Calculated properties

crystal; symmetry; system; experimental value; method; remark; result
PtRh2; I4/mmm; -; -; rMS-RPBEl; -; calculated bandgap energy 0.0 eV
Al2B2N2SbAs; Cm; on the lattice of Ga2B2N2SbAs; -; PET-OMat-S (machine-learned potential); -; lowest q = 0 optical phonon frequency ν_opt (minus sign if imaginary) 108.1 1/cm
AgSc4Zr; #123; using the MgSc4Zr cell parameters; -; HSE12s; -; electronic DOS in a window of about ±0.2 eV centered on the Fermi energy 0.968 states/eV per atom
TiMoNiAl; F-43m; -; -; PBEsol+SOC; -; electronic DOS in a window of about ±0.2 eV centered on the Fermi energy 1.218 states/eV per atom
copper(I) tetracyanoborate; #215; (111) in-plane biaxial strain of +1.2%; -; r2SCAN; without LO-TO splitting; highest optical phonon frequency at Γ 2311 1/cm
ordered CdS0.4Te0.6; #160; -; -; r2SCAN; -; "D_calc 5.390 g/cc; average distance from each atom to its closest neighbor 2.662 Å; unit-cell parameter a 4.442 Å; unit cell dimension c 54.58 Å; average nearest-neighbor distance at the 4-coordinate Cd site 2.728 Å"
ordered In0.25Ga0.5Al0.25Sb; #111; -; -; evGW@r2SCAN; -; calculated bandgap energy 0.9 eV
FeC2N2SeS; Cm; -; -; PBEsol+SOC; not the ground state; net magnetization 0.6 μ_B/atom
CsZnP; P63/mmc; -; -; LDA; -; "G_VRH 28.39 GPa; modulus of elasticity (Hill average) 69.94 GPa; elastic stiffness c11 108.6 GPa; elastic stiffness c12 33.23 GPa; elastic stiffness c13 12.49 GPa"
RbNa2P; #225; -; -; MACE-MPA-0 (machine-learned potential); -; enthalpy of formation -0.2 eV atom⁻¹
TiCu3; #225; -; -; r2SCAN-L; -; enthalpy of formation -0.1 eV atom⁻¹
TaRhCoZn; #119; under 20 GPa; -; r2SCAN; -; average volume per atom 13 Å^3/atom
ordered Cs0.2K0.6Rb0.2F; #8; -; -; r2SCAN; -; electron effective mass m* 0.50 mₑ
Sc2FeCuCo4C2; #139; under 2 GPa; -; HSE06; -; lowest q = 0 optical phonon frequency ν_opt (minus sign if imaginary) 85.22 1/cm
ordered BeZn1.5Cd0.5Se2Te; #1; -; -; AK13; -; calculated bandgap energy 2.7 eV
NbNiCu; #107; -; -; PBEsol; -; enthalpy of formation -0.1 eV atom⁻¹
Ba2MgS2Br2; I4/mmm; -; -; PET-OMat-S (machine-learned potential); -; average volume per atom 30 Å^3/atom
VZnAl2; #119; -; -; HSE06; -; "elastic stiffness c13 56.45 GPa; elastic stiffness c33 239.9 GPa; elastic stiffness c44 94.75 GPa; Poisson's ratio ν_H in the Hill approximation 0.233; isotropic aggregate V_P 6.862 km/s; speed of sound (shear waves, polycrystal) 4.048 km/s"
K2BaCdBiSb; #24; -; -; PBEsol; without LO-TO splitting; highest optical phonon frequency at Γ 148 1/cm
ordered Hf0.5Zr0.5Sb0.5P0.5; #160; -; -; LAK; -; electronic DOS in a window of about ±0.2 eV centered on the Fermi energy 0.116 states/eV per atom
Zr3N; #182; -; -; rev-vdW-DF2; -; calculated bandgap energy 0.0 eV
ordered VGe0.25Sn0.75; #38; -; -; MACE-MPA-0 (machine-learned potential); -; average volume per atom 20 Å^3/atom
GeSbTe3; #148; -; -; HSE06+D3(BJ); -; average volume per atom 30 Å^3/atom
ordered Ge0.5Si0.5C; #160; -; -; PBEsol; -; enthalpy of formation 0.1 eV atom⁻¹
NaRb2TlF6; #148; (0001) in-plane biaxial strain of -0.75%; -; PBEsol; -; "strain energy per atom 0.380 meV per atom; average in-plane normal stress (+ tensile, − compressive) -0.476 GPa"
CdI2-type nickel dioxide; -; -; -; rev-vdW-DF2; -; "lowest q = 0 optical phonon frequency ν_opt (minus sign if imaginary) 488.3 1/cm; κ_l,avg (300 K) 200.8 W/(m K); κ_L perpendicular to c at room temperature 299.6 W/(m K); lattice thermal conductivity parallel to c (300 K) 3.309 W/(m K); average lattice thermal conductivity of the isotopically pure crystal at room temperature 237.0 W/(m K)"
NaH2N; P-421m; -1.5% biaxial strain in the (001) plane, other dimensions held; -; PBEsol+D3(BJ); -; calculated E_g (direct) 2.924 eV
BaYTe2F; #123; -; -; AM05; -; electron effective mass m* 0.24 mₑ
YCuSeTe; #166; using the LaCuSeTe cell parameters; -; MACE-MPA-0 (machine-learned potential); without LO-TO splitting; highest optical phonon frequency at Γ 180 1/cm
AuAlS2; #166; -; -; DD-r2SCANH; -; calculated E_g (direct) 3.304 eV
MgGa2; #155; -; MgGa2 (P63/mmc): volume 19.01 Å³/atom (diffraction); vdW-DF-cx; -; average volume per atom 19 Å^3/atom
Pd2In3; #164; uniaxial strain ∥ [0001]: -2.4%; -; LDA; -; electronic DOS in a window of about ±0.2 eV centered on the Fermi energy 0.309 states/eV per atom